## PdTaNbSe6 [Cm], sheet, 1 layer
PET-OMAD-S (machine-learned potential) results
remark: doubtful: it includes the strain energy of another functional's geometry
formation energy: -0.7 eV per atom

## BiBr4O4Sb3 [I4mm, #107]
SevenNet-l3i5+D3(BJ) (machine-learned potential) results
formation energy: -1.2 eV per atom

## Al2InMgSi2 [Pmn21, #31]
DFT-LDA results
formation energy: 0.0 eV per atom

## NiAs-type PtSb [P63/mmc, #194]
PET-MAD-S 1.6 (machine-learned potential) results
formation energy: -0.4 eV per atom
experimental value: formation enthalpy = -105 kJ/mol (298.15 K, direct synthesis calorimetry)